Simulation summary

crystal & space group & system & functional & remark & calculated band gap E_g [eV] & experimental value \\
\hline
rhombohedral Pb2ZrHfO6 & R3m, no. 160 & ε_[0001] = -0.8%, uniaxial & GLLB-SC & - & 5.27 & - \\
rhombohedral chromium(III) bromide & - & ε_[1-100] = -1.5%, uniaxial & LDA & - & 1.10 & unstrained CrBr3 (R-3): optical gap = 1.68 eV (4.2 K, optical absorption) \\
ZrSnS4 & - & two-dimensional (2D) nanosheet, +1% in-plane biaxial strain & HSE06@PBE & - & 1.17 & - \\
Mg2GaVP4 & I-4 & - & LDA & - & 0.00 & - \\
cubic magnesium antimonide & Pn-3m, no. 224 & - & PBE & doubtful: the gap is so narrow that the bands may be crossed or inverted & 0.12 & Mg3Sb2 (P-3m1): band gap = 0.82 eV (0 K) \\
GeSiO4 & Cmmm & on the lattice of TiSiO4 & GW (G₀W₀@PBE) & - & 4.35 & - \\
wurtzite CdTe & P63mc & at 2 GPa & PBE0 & - & 2.17 & CdTe (P63mc): band gap = 1.47 eV (film, UV-Vis absorption) \\
rhombohedral lithium metathioborate & R3m, no. 160 & at a pressure of 6 GPa & PBE0@PBE & - & 2.46 & - \\
hexagonal WNbS3Te & P-6m2, no. 187 & - & PBEsol & - & 0.00 & - \\
Al6P5N & P31m & +2.4% biaxial strain in the (0001) plane & LAK & - & 2.34 & - \\
tetragonal MgZnTe2 & P-4m2, no. 115 & - & LDA & - & 1.43 & - \\
rhombohedral TlGa3AlAs5 & R3m, no. 160 & in the unit cell of TlGa3AlP5 & HSE06 & - & 0.95 & - \\
orthorhombic InGaS2 & Pmn21, no. 31 & - & PBEsol0 & - & 2.80 & - \\
cubic Li2RhGa & F-43m, no. 216 & in the unit cell of Li2AuGa & PBE & - & 0.00 & - \\
trigonal Mo3TiS5Se3 & P3m1, no. 156 & - & HSEsol & - & 0.00 & - \\
orthorhombic FeCr3C4 & Pmmm, no. 47 & - & PBEsol & - & 0.00 & - \\